DFT results

| formula | symmetry | case | theory | remark | result | measured |
|---|---|---|---|---|---|---|
| Y₃InAg₂ | P3̄m1 | - | r2SCAN meta-GGA | doubtful: it includes the strain energy of another functional's geometry | formation energy per atom -0.45 eV atom⁻¹ | - |
| Mg₂Si | Fm3̄m | biaxially strained by +1.5% in the (110) plane | PET-OMAD-S (machine-learned potential) | - | average volume per atom 21.5 A^3/atom | unstrained Mg2Si (Fm-3m): volume 21.22 Å³/atom (diffraction) |